trigonal CaO₂Zn (P3m1)
functional: GW (G0W0@PBEsol)
calculated VBM–CBM gap: 3.0 eV

rhombohedral C₃NZr₄ (R-3m), -2.25% biaxial strain parallel to (0001), zero out-of-plane strain
functional: vdW-DF2
calculated VBM–CBM gap: 0.0 eV

hexagonal ReSe₄Ti (P-6m2)
functional: rev-vdW-DF2
magnetization M: 0.0 μB per atom

MgZnO2 (R3m), at 2 GPa
functional: PET-MAD-S 1.6 (machine-learned potential)
cell volume per atom: 12 Å³ per atom

trigonal C₃MoN₃Ta₅ (P3m1), ε = +2% along [11-20], all other strain components zero
functional: GGA-PBEsol
nearest-neighbor distance averaged over all atoms: 2.185 Å
shortest bond length from Ta to its first coordination sphere: 2.176 Å
longest center-to-vertex distance in the Ta coordination polyhedron: 2.258 Å

monoclinic Cd₃S₃Se₂Zn₂ (Cm), shear strain of +2.25% between the [001] and [010] directions
functional: Stillinger-Weber (force field)
total energy per atom referenced to zero strain: 1.137 meV/atom
shear stress component: 0.677 GPa

tetragonal LaNbO₄ (I4₁/a), ε_biax = -1% in the (001) plane
functional: GGA-PBEsol
remark: doubtful: the k-points may have missed a band edge, or a crossing of bands
conduction-band effective mass: 2.56 m_e

PdPtS₄, 2D slab, biaxial strain ε_∥ = +1.5%
functional: PET-MAD-S 1.6 (machine-learned potential)
total energy per atom referenced to zero strain: 4.155 meV/atom
avg. in-plane σ_2D (tension > 0): 1.199 N/m

trigonal GaInTe₂ (P-3m1)
functional: PBE+D3(BJ)
formation energy per atom: -0.3 eV/atom

In3AlAs4 (R3m)
functional: PET-OMAD-S+D3(BJ) (machine-learned potential)
cell volume per atom: 26 Å³ per atom

rhombohedral Ga₃InN₄ (R3m)
functional: LDA
remark: doubtful: it includes the strain energy of another functional's geometry
formation energy per atom: -0.6 eV/atom

hexagonal Ge₃Pd₈Si (P-6m2)
functional: SevenNet-l3i5 (machine-learned potential)
lowest q = 0 optical phonon frequency ν_opt (minus sign if imaginary): 39.17 1/cm

tetragonal Cd₂Mg₃O₅ (I-4m2)
functional: GGA-PBEsol
remark: doubtful
unit cell dimension c: 23.85 Å

monoclinic O₄SiSn (P2₁), +1% biaxial strain parallel to (010), zero out-of-plane strain
functional: GGA-PBEsol
nearest-neighbor distance averaged over all atoms: 1.745 Å
shortest bond length from Sn to its first coordination sphere: 1.937 Å
longest center-to-vertex distance in the Sn coordination polyhedron: 2.179 Å

tetragonal F₄H₄NSc (I4/mcm)
functional: PET-MAD-S 1.6+D3(BJ) (machine-learned potential)
cell volume per atom: 10 Å³ per atom
measured: F4H4NSc (Pnma): volume 10.73 Å³/atom (93 K, diffraction)

cubic O₆Pb₂SnTi (Fm-3m)
functional: r²SCAN
cell volume per atom: 13 Å³ per atom

trigonal CdMgO₄Zn₂ (P3m1), -3% uniaxial strain parallel to [1-100]
functional: GGA-PBEsol
calculated VBM–CBM gap: 0.4 eV

tetragonal CuO₆Pb₂Te (I4/m), ε_biax = +2% in the (001) plane
functional: r²SCAN
cell volume per atom: 13 Å³ per atom

tetragonal AgCs₂F₆Y (I4/mmm)
functional: LDA
length of lattice vector a: 6.345 Å
unit cell dimension c: 8.972 Å
calculated density: 5.301 g/cm³
nearest-neighbor distance averaged over all atoms: 2.362 Å

trigonal CGe₂Si₂Sn (P3m1), pressurized to 2 GPa
functional: GGA-PBEsol
calculated density: 5.459 g/cm³
nearest-neighbor distance averaged over all atoms: 2.332 Å
shortest bond length from C to its first coordination sphere: 1.849 Å
longest center-to-vertex distance in the C coordination polyhedron: 2.267 Å
volume change: -11.30 %

monoclinic MgSe₂Zn (Cm)
functional: GGA-PBEsol
formation energy per atom: -0.9 eV/atom

tetragonal Co₃Mn (P4/mmm), ε_biax = -1% in the (001) plane
functional: GGA-PBE
calculated VBM–CBM gap: 0.0 eV

NaAuC2N2 (R-3), at 7.5 GPa
functional: GGA-PBEsol
cell volume per atom: 14 Å³ per atom

orthorhombic CoFe₂Rh (Cmmm), ε_biax = +1.5% in the (100) plane
functional: GGA-PBEsol
magnetization M: 2.1 μB per atom